hybrid DFT (HSE06) predicts that HfTaNb2C4 (space group Cmmm) has a density of states within about 0.2 eV of the Fermi energy of 0.265 states/eV per atom.
hybrid DFT (HSE06) predicts that AuFeNi (space group I4mm) has a density of states within about 0.2 eV of the Fermi energy of 0.296 states/eV per atom, a spin polarisation of the electronic states near the Fermi level of -36.24 %, a Voigt–Reuss–Hill shear modulus of 49.76 GPa, a modulus of elasticity (Hill average) of 131.9 GPa, an elastic stiffness constant C11 of 272.5 GPa and an elastic stiffness constant C12 of 38.23 GPa.
DFT (r2SCAN) gives body-centered cubic K a density of states within about 0.2 eV of the Fermi energy of 0.708 states/eV per atom, an average band velocity magnitude at EF of 8.887 10⁵ m/s, a direction-averaged Drude plasma frequency of 4.242 eV and a direction-averaged resistivity scaling figure of merit (ρ0λ) of 22.92 10⁻¹⁶ Ω m². In experiments on it, the plasma energy is 3.84 eV (300 K, extrapolated from infrared, Drude fit from infrared).
r2SCAN+SOC gives TaRu (space group Pnma) a density of states within about 0.2 eV of the Fermi energy of 0.780 states/eV per atom.
DFT-PBEsol predicts that NiPd7 (space group Fm-3m) has a density of states within about 0.2 eV of the Fermi energy of 1.791 states/eV per atom, a spin polarisation of the electronic states near the Fermi level of -37.45 %, a Voigt–Reuss–Hill shear modulus of 65.48 GPa, a modulus of elasticity (Hill average) of 177.4 GPa, an elastic stiffness constant C11 of 255.2 GPa and an elastic stiffness constant C12 of 177.1 GPa.
hybrid DFT (HSE06) gives CNVZr (space group R3m) a density of states within about 0.2 eV of the Fermi energy of 0.320 states/eV per atom, an average band velocity magnitude at EF of 5.298 10⁵ m/s, a Voigt–Reuss–Hill shear modulus of 186.2 GPa, a modulus of elasticity (Hill average) of 459.1 GPa, an elastic stiffness constant C11 of 519.3 GPa and an elastic stiffness constant C12 of 161.7 GPa.
MS-B86bl gives Al4AuInY (space group P4/mmm) (fixed YRhInAl4 cell) a density of states within about 0.2 eV of the Fermi energy of 0.298 states/eV per atom.
r2SCAN+rVV10 predicts that AsNbSi (space group P4/nmm) (biaxially strained by -2% in the (110) plane) has a density of states within about 0.2 eV of the Fermi energy of 0.178 states/eV per atom, an E_strain of 17.86 meV/atom and a ⟨σ∥⟩ (tension positive) of -9.043 GPa.
DFT (LDA) predicts that AgPd2Zn (space group Fm-3m) (under 16 GPa pressure) has a density of states within about 0.2 eV of the Fermi energy of 0.169 states/eV per atom and an average band velocity magnitude at EF of 10.33 10⁵ m/s.
hybrid DFT (HSE06) gives Mg2YZn4 (space group I4/mmm) a density of states within about 0.2 eV of the Fermi energy of 0.310 states/eV per atom.
DFT (r2SCAN) predicts that CuGa7 (space group Fm-3m) has a density of states within about 0.2 eV of the Fermi energy of 0.300 states/eV per atom.
DFT (r2SCAN) gives BaMg4Pb2Si (space group P4/mmm) a density of states within about 0.2 eV of the Fermi energy of 0.238 states/eV per atom.
SG4 predicts that C2STi4Zn (space group P-6m2) has a density of states within about 0.2 eV of the Fermi energy of 0.513 states/eV per atom.
AM05 gives Fe2NiW (space group P4/mmm) a density of states within about 0.2 eV of the Fermi energy of 0.710 states/eV per atom, an average band velocity magnitude at EF of 2.827 10⁵ m/s, a spin polarisation of the electronic states near the Fermi level of -56.53 % and a highest spin moment of any atom of 1.135 μ_B.
DFT (r2SCAN) predicts that AsBaRu (space group P4/nmm) has a density of states within about 0.2 eV of the Fermi energy of 0.601 states/eV per atom.
rev-vdW-DF2 gives AlInSn2 (space group P4/mmm) a density of states within about 0.2 eV of the Fermi energy of 0.461 states/eV per atom.
DFT-PBEsol predicts that La2ZrScGe2 (space group Immm) (at 2 GPa) has a density of states within about 0.2 eV of the Fermi energy of 1.311 states/eV per atom.
DFT (r2SCAN) gives AgAlZr2 (space group Pmm2) a density of states within about 0.2 eV of the Fermi energy of 0.669 states/eV per atom, an average band velocity magnitude at EF of 3.308 10⁵ m/s, a direction-averaged Drude plasma frequency of 3.640 eV and a direction-averaged resistivity scaling figure of merit (ρ0λ) of 15.30 10⁻¹⁶ Ω m².
DFT (r2SCAN) predicts that Hf2Nb3Pt (space group R-3m) has a density of states within about 0.2 eV of the Fermi energy of 0.692 states/eV per atom.
DFT-PBEsol gives ScCu2Zn (space group Fm-3m) (on the lattice of ScAu2Zn) a density of states within about 0.2 eV of the Fermi energy of 0.697 states/eV per atom, an average band velocity magnitude at EF of 4.725 10⁵ m/s, a direction-averaged Drude plasma frequency of 5.303 eV and a direction-averaged resistivity scaling figure of merit (ρ0λ) of 9.595 10⁻¹⁶ Ω m².
DFT (r2SCAN) gives NiPtTaZn (space group I-4m2) a density of states within about 0.2 eV of the Fermi energy of 0.579 states/eV per atom, an average band velocity magnitude at EF of 3.299 10⁵ m/s, a direction-averaged Drude plasma frequency of 3.742 eV, a ħω_p,ab of 4.389 eV, an intraband plasma energy for polarisation parallel to the c axis of 1.862 eV and a direction-averaged resistivity scaling figure of merit (ρ0λ) of 14.34 10⁻¹⁶ Ω m².
SCAN+rVV10 gives MgRh5 (space group R32) (under 12 GPa pressure) a density of states within about 0.2 eV of the Fermi energy of 1.237 states/eV per atom.
hybrid DFT (HSE06) predicts that SrRhGa (space group P4/nmm) has a density of states within about 0.2 eV of the Fermi energy of 0.159 states/eV per atom, a Voigt–Reuss–Hill shear modulus of 28.92 GPa, a modulus of elasticity (Hill average) of 68.99 GPa, an elastic stiffness constant C11 of 116.6 GPa, an elastic stiffness constant C12 of 38.20 GPa and an elastic stiffness constant C13 of 18.15 GPa.
hybrid DFT (HSE06) gives AlB2 (space group P6/mmm) (+0.5% uniaxial strain along [0001]) a density of states within about 0.2 eV of the Fermi energy of 0.109 states/eV per atom, an E_strain of 0.284 meV/atom and a uniaxial tensile stress (negative in compression) of 2.002 GPa.
WC predicts that SiV (space group P213) has a density of states within about 0.2 eV of the Fermi energy of 0.494 states/eV per atom.
DFT (LDA) predicts that N2TeZr2 (space group P63/mmc) has a density of states within about 0.2 eV of the Fermi energy of 0.120 states/eV per atom.
DFT (LDA) predicts that Si2Sn (space group C2/m) (fixed GeSi2 cell) has a density of states within about 0.2 eV of the Fermi energy of 0.038 states/eV per atom.
AM05 gives bcc Mo (+1.5% uniaxial strain parallel to [001]) a density of states within about 0.2 eV of the Fermi energy of 0.625 states/eV per atom, an average band velocity magnitude at EF of 7.900 10⁵ m/s, a direction-averaged Drude plasma frequency of 8.737 eV, a ħω_p,ab of 8.765 eV, an intraband plasma energy for polarisation parallel to the c axis of 8.679 eV and a direction-averaged resistivity scaling figure of merit (ρ0λ) of 5.939 10⁻¹⁶ Ω m². Measurements on Mo (Im-3m) find a product of resistivity and mean free path of 6.2 10⁻¹⁶ Ω m² (film, 295 K, by Fuchs' model, Fuchs-Sondheimer fit of resistivity against thickness). Measurements on unstrained Mo (Im-3m) find a plasma energy of 7.46 eV (by Drude fit to optical constants), a plasma energy of 7.5 eV and a plasma energy of 5.78 eV (from infrared Drude fit, optical).
BEEF-vdW gives Al2MoNi3 (space group P4/mmm) a density of states within about 0.2 eV of the Fermi energy of 0.698 states/eV per atom, a Voigt–Reuss–Hill shear modulus of 79.48 GPa, a modulus of elasticity (Hill average) of 207.6 GPa, an elastic stiffness constant C11 of 256.8 GPa, an elastic stiffness constant C12 of 128.9 GPa and an elastic stiffness constant C13 of 155.6 GPa.
optPBE-vdW gives Nb5Ag (space group Cmmm) a density of states within about 0.2 eV of the Fermi energy of 1.003 states/eV per atom.
DFT (r2SCAN) gives IrNiPtTi (space group Pmmm) (remark: doubtful: the cells may be in different spin or electronic states, so their differences needn't come from the stated change) a density of states within about 0.2 eV of the Fermi energy of 0.759 states/eV per atom and an average band velocity magnitude at EF of 2.837 10⁵ m/s.
r2SCAN-L gives CrB-type BTa ([100]–[010] shear strain: +1.5%) a density of states within about 0.2 eV of the Fermi energy of 0.213 states/eV per atom, an average band velocity magnitude at EF of 6.387 10⁵ m/s, an E_strain of 1.895 meV/atom and a shear stress τ of 3.605 GPa.